First-principles data

Calculations on rhombohedral Si<sub>7</sub>Ge<sub>3</sub>Sn<sub>4</sub> [No. 160] with PBE (remark: doubtful: it includes the strain energy of another functional's geometry) yield a formation energy per atom of 0.16 eV per atom.
With r²SCAN, we obtain for Hg2Cd3S4Se [R3m] (remark: doubtful: it includes the strain energy of another functional's geometry) a formation energy per atom of -0.55 eV per atom.
With PBEsol, we obtain for GaAl3Sb2As2 [R3m] a formation energy per atom of -0.22 eV per atom.
With PBEsol, we obtain for rhombohedral FeNi [No. 166] a formation energy per atom of 0.01 eV per atom.
Calculations on tetragonal KNaTa<sub>2</sub>O<sub>6</sub> [No. 123] with PBE (remark: doubtful: it includes the strain energy of another functional's geometry) yield a formation energy per atom of -2.64 eV per atom.
With LAK, we obtain for tetragonal Hf<sub>4</sub>NbN<sub>5</sub> [No. 139] (remark: doubtful: it includes the strain energy of another functional's geometry) a formation energy per atom of -1.64 eV per atom.
Calculations on rhombohedral SnPbSSe [No. 160] with LDA yield a formation energy per atom of -0.52 eV per atom.
Calculations on trigonal SnV<sub>2</sub>CGe<sub>2</sub> [No. 156] with RPBE (remark: doubtful: it includes the strain energy of another functional's geometry) yield a formation energy per atom of 0.40 eV per atom.
With SCAN, we obtain for monoclinic TaWMoAsP<sub>2</sub> [No. 8] (remark: doubtful: it includes the strain energy of another functional's geometry) a formation energy per atom of -0.47 eV per atom.
Calculations on TaSiAs [P4/nmm] with PET-OMAD-S (machine-learned potential) yield a formation energy per atom of -0.59 eV per atom.
Calculations on tetragonal Ge<sub>2</sub>SnTiO<sub>6</sub> [No. 123] with PBEsol yield a formation energy per atom of -1.56 eV per atom.
With PET-MAD-S 1.6 (machine-learned potential), we obtain for a 2D sheet of TiSSe a formation energy per atom of -1.40 eV per atom.
Calculations on tetragonal RuCo<sub>2</sub>PdSi<sub>8</sub> [No. 123] with PBE yield a formation energy per atom of -0.37 eV per atom.
Calculations on rhombohedral TiPtSi<sub>4</sub> [No. 166] with PET-OMat-S (machine-learned potential) yield a formation energy per atom of -0.36 eV per atom.
With PBEsol, we obtain for orthorhombic CoTiNiAl [No. 47] a formation energy per atom of -0.54 eV per atom.
Calculations on orthorhombic Mg<sub>2</sub>CrMoO<sub>8</sub> [No. 38] with r²SCAN (remark: doubtful: it includes the strain energy of another functional's geometry) yield a formation energy per atom of -2.38 eV per atom.
Calculations on orthorhombic V<sub>5</sub>CrO<sub>9</sub>F<sub>3</sub> [No. 38] with PBE+U yield a formation energy per atom of -2.64 eV per atom.
Calculations on trigonal TiPtS<sub>4</sub> [No. 164] with PBE+D3(BJ) yield a formation energy per atom of -0.93 eV per atom.
Calculations on HfTi3O8 [P3m1] with PBE yield a formation energy per atom of -3.11 eV per atom.
With r²SCAN, we obtain for 3C-SiC (remark: doubtful: it includes the strain energy of another functional's geometry) a formation energy per atom of -0.36 eV per atom. In the lab, it shows a formation enthalpy of -73.1 kJ/mol (give or take 0.033, at 298 K).
With SevenNet-l3i5+D3(BJ) (machine-learned potential), we obtain for hexagonal La<sub>2</sub>O<sub>3</sub> [No. 164] a formation energy per atom of -3.52 eV per atom. When it is measured, the formation enthalpy is -1796 kJ/mol, or -3.723 eV/atom.
Calculations on tetragonal PbBiSbTe<sub>4</sub> [No. 119] with r²SCAN yield a formation energy per atom of -0.16 eV per atom.
Calculations on hexagonal B<sub>2</sub>NAs [No. 187] with SCAN (remark: doubtful: it includes the strain energy of another functional's geometry) yield a formation energy per atom of 0.63 eV per atom.
Calculations on monoclinic EuZnAlP<sub>2</sub> [No. 11] with PBE yield a formation energy per atom of -0.71 eV per atom.